lanthanum scandate in I4/mcm was studied in BLYP (remark: doubtful: it includes the strain energy of another functional's geometry), where its formation energy per atom equals -3.64 eV/atom.

GeC in Cm (+2.4% uniaxial strain along [010]) was studied in GGA-PBEsol, where its cell parameter a equals 10.09 Å, its cell length b equals 3.007 Å, its c-axis lattice parameter equals 6.880 Å, its volumetric mass density equals 5.621 g/cm³, its average nearest-neighbor distance equals 1.859 Å and its shortest Ge–neighbor distance in the first coordination shell equals 1.945 Å.

Within LDA (VWN), BaAlSiH in P3m1 (-0.5% biaxial strain in the (0001) plane) is found to have a CBM effective mass of 0.28 m0.

Within GGA-PBE, CuMnSb in I-4m2 (+2% (100) biaxial strain) (remark: doubtful: the average over energy may be far from the value at the Fermi level itself, and can even change the other way) is found to have a N(E) within ~0.4 eV of EF of 0.368 states/eV per atom.

Ga6TeSe2S3 in Cm was studied in PBE+D3(BJ), where its formation energy per atom equals -0.58 eV/atom.

ordered Sc0.4Ga0.4Al0.2N in C2/m was studied in mBJ, where its CBM effective mass equals 0.61 m0.

AlB3N4 in Imm2 was studied in HSE03, where its computed Eg (direct) equals 3.946 eV.

Within LDA, ordered AlP0.5As0.5 in P-4m2 (P-4m2 ordered phase, 22% dissimilar pairs) (remark: doubtful: it includes the strain energy of another functional's geometry) is found to have a formation energy per atom of -0.55 eV/atom.

Within LAK, La3Ti2N3O4 in I-4m2 is found to have a mh* (harmonic average over directions) of 0.635 m0.

Lu4AlNbO10 in Cc was studied in HSE03, where its computed Eg (direct) equals 4.853 eV.

Within GGA-PBEsol, Pb2CoVO6 in Pmm2 is found to have a maximum atom-resolved spin moment of 2.789 μB.

BaSrZr2O6 in R3m was studied in r²SCAN (remark: doubtful), where its mh* (harmonic average over directions) equals 1.323 m0.

Within PET-OMAD-S (machine-learned potential), ordered Zr0.8Hf0.2O2 in Immm (external pressure of 12 GPa) is found to have a volume per atom of 10.3 Å³ per atom.

Within GGA-PBEsol, Ba2SrTi3O9 in Amm2 (-1% (001) biaxial strain) is found to have a maximum distance from O to its first-shell neighbors of 2.107 Å and a (001) out-of-plane strain of 0.619 %.

MnCoGa2 in Fm-3m was studied in GGA-PBE (remark: doubtful), where its volume per atom equals 13.1 Å³ per atom. In the lab, it shows a volume of 12.47 Å³/atom (diffraction).

HgMgSnSe2S2 in C2 was studied in PET-OMAD-S (machine-learned potential), where its Voigt–Reuss–Hill shear modulus equals 13.56 GPa and its Young's modulus E in the Hill approximation equals 34.74 GPa.